CsOs₂B₂ (I4/mmm); r²SCAN; net magnetic moment: 0.0 μB/atom
monoclinic BaCO3 (P21/m); r²SCAN; highest vibration at Γ, without the longitudinal shift: 1441 cm⁻¹; strongest Raman line between 120 and 400 cm⁻¹: 226 cm⁻¹; scattering efficiency of the strongest Raman line between 120 and 400 cm⁻¹: 31.9 10⁻⁹ per cm and steradian; scattering efficiency of all the Raman lines between 120 and 400 cm⁻¹, longitudinal ones aside: 112.1 10⁻⁹ per cm and steradian; share of the strongest Raman line between 120 and 400 cm⁻¹ in the spectrum's area: 18 %; vs measured: BaCO3 (Pnma): highest zone-centre phonon 1520 cm⁻¹ (unpolarised Raman)
TlScS₂ (R3̄m); r²SCAN; density: 5.58 g/cm³
Rb₂LiGaF₆ (Fm3̄m); r2SCAN, of the electrons alone, at long wavelengths; refractive index: 1.480; birefringence: 0.000